## barium molybdenum oxide (Ba$_2$MoO$_5$) (space group Pnma)
DFT-r2SCAN results
atomic volume: 15.3 Å³/atom

## ordered Zr$_5$Sn$_{1.5}$Si$_{1.5}$ (space group P-62m)
the learned potential PET-MAD, at its own relaxed structure and not DFT's results
equilibrium volume predicted by a machine-learned interatomic potential: 21.05 Å³/atom
formation energy from a machine learning potential at its own optimized geometries: -0.710 eV/atom
ΔE$_{MLIP}$ vs. competing phases (all phases MLIP-relaxed): 73 meV atom⁻¹

## cristobalite-type NOP (space group I2$_1$2$_1$2$_1$)
an optimally tuned hybrid results
calculated bandgap: 8.20 eV

## intermetallic La$_2$Pd$_2$Pb (space group P4/mbm)
DFT-r2SCAN results
atomic volume: 25.3 Å³/atom
measured: volume 24.87 Å³/atom (diffraction)

## LaNi2Sn2 (space group P4/nmm)
r2SCAN+rVV10 results
magnetic moment: 0.00 μB per atom

## wolframite InO$_4$Ta (space group P2/c)
DFT-r2SCAN results
ρ: 8.23 g/cc
decomposition energy ΔE$_d$ (compound minus competing phases): -58 meV atom⁻¹
cohesive energy: 6.25 eV/atom

## −3% strained Si-terminated 3C-SiC(111) surface functionalized with ⅔ CN and ⅓ CH$_3$
Our DFT code (LDA) results
remark: counted from the hydrogen-terminated face
Δ(surface stress): -4.60 N/m

## calcium chromium sulfide (Ca$_{26}$CrS$_{27}$) (space group I4/mmm)
DFT-r2SCAN results
enthalpy of formation: -2.39 eV/atom

## Ba2Pt2ZnI2 (space group I4/mmm)
r2SCAN+rVV10 results
magnetic moment: 0.00 μB per atom

## orthorhombic AlLuO$_3$
DD-r2SCANH with spin-orbit coupling results
offset of the lowest direct gap above the band gap computed with DD-r²SCANH: 0.00 eV

## CuIKr (space group P4/nmm)
r2SCAN+rVV10 results
magnetic moment: 0.00 μB per atom

## ZnAl2O4 spinel (space group Fd-3m)
DFT-r2SCAN results
ρ: 4.62 g/cc
cohesive energy: 5.76 eV/atom
measured: density 4.6083 g/cm³ (gahnite, spinel, 299 K, X-ray diffraction)

## VZnLiO4 (space group R3, rhombohedral)
DFT-HSE06 results
calculated smallest direct gap: 5.08 eV

## ZnNaAsO4 (space group P6_3, hexagonal)
HSE06+D3 results
calculated smallest direct gap: 5.14 eV
ρ: 3.98 g/cc

## scandium chloride (ScCl) (space group R-3m)
r2SCAN+rVV10 results
enthalpy of formation: -1.74 eV/atom

## WS2: monolayer WS2 with 3 S removed, structure 33bc45
Our DFT code (PBEsol) results
energy difference ΔE with respect to the starting configuration: 0.04 eV

## Ba$_2$GaO$_6$Sb (space group Fm-3m)
an optimally tuned hybrid (PBE-based, with a spin-orbit correction) results
calculated difference between the minimum direct gap and the fundamental gap with the optimally tuned hybrid functional: 0.00 eV

## B-doped Si with a doping level of 10^19.3 cm⁻³ and a growth temperature of 1200 °C
Our DFT code (r2SCAN) results
log₁₀ of the valence-band hole concentration in cm⁻³: 19.30
common logarithm of the solubility per cubic centimeter: 20.15
μ − μ$_{sat}$: -0.333 eV

## iridium beryllium tin boride (Ir$_6$BeSn$_5$B) (space group P-62m)
DFT-r2SCAN results
atomic volume: 16.6 Å³/atom

## intermetallic CoNi$_2$Al$_3$ (space group P-3m1)
DFT-r2SCAN results
calculated bandgap: 0.00 eV

## Sb in the Ag matrix at −0.8 GPa and a temperature of 240 °C
PBEsol barriers and modes in the five-frequency model results
remark: positive pressure is hydrostatic tension
decimal logarithm of the solute diffusion coefficient in square centimetres per second: -17.99

## delafossite CuAlO2 (space group R-3m)
r2SCAN+rVV10 results
ρ: 5.18 g/cc
decomposition energy ΔE$_d$ (compound minus competing phases): -20 meV atom⁻¹
cohesive energy: 5.72 eV/atom
measured: density 5.104 g/cm³ (rhombohedral, X-ray)

## HfO$_8$Te$_2$Zr (space group P2$_1$)
DFT-HSE06 results
calculated bandgap: 4.76 eV

## hexagonal boron nitride with substitutional carbon at B(-1,-1), B(0,0), B(1,1), N(-1,-1), N(-2,-2) and N(0,0), oxygen at N(-1,0) and beryllium at B(1,0) under an applied strain of (+0.5%, +0.5%)
ΔSCF with r2SCAN results
triplet-state energy: 2.49 eV

## Br adsorbed on the Si-terminated 3C-SiC(111) surface strained by −1.03%
DFT-PBEsol results
remark: counted from the hydrogen-terminated face
Δ(surface stress): -10.3 N/m

## potassium lithium oxide (KLi$_5$O$_3$) (space group P4/nmm)
DFT-r2SCAN results
ρ: 2.30 g/cc
decomposition energy ΔE$_d$ (compound minus competing phases): 23 meV atom⁻¹
cohesive energy: 3.74 eV/atom

## Si: silicon with 1 As and 1 B added, and 3 Si removed, structure 59b9f2
DFT-r2SCAN results
energy difference ΔE with respect to the starting configuration: -0.43 eV

## [OV]⁰ point defect in the 3C polytype of SiC at (0, −2, 0) percent strain
VASP (PBE, k-mesh) results
zero-phonon transition energy: 1.101 eV
Huang–Rhys vibronic coupling parameter S: 1.47
radiative recombination lifetime: 64.4 ns
z component of the Stark dipole: -1.12 D

## ordered FeAs$_{0.5}$P$_{0.5}$(011) surface (space group P2$_1$/m)
learned potential, on a structure that it relaxed and DFT didn't results
ΔE$_{ads}$ of C* (MLFF energy, MLFF-optimised geometry): 2.83 eV
ΔE$_{ads}$ of O* (MLFF energy, MLFF-optimised geometry): 0.29 eV
difference in adsorption energies E$_{ad}$(C) − E$_{ad}$(O) predicted by an ML potential on its own relaxed structures: 2.54 eV

## HfBrCl (space group P3m1)
r2SCAN+rVV10 results
atomic volume: 22.4 Å³/atom

## beryllium indium gallium telluride (BeInGaTe$_4$) (space group I-4), (102)-oriented surface
r2SCAN+rVV10 results
ionisation potential from a semi-local functional: 5.35 eV
semilocal EA: 4.13 eV

## zircon GeO$_4$Th
DFT-HSE06 results
calculated bandgap: 5.77 eV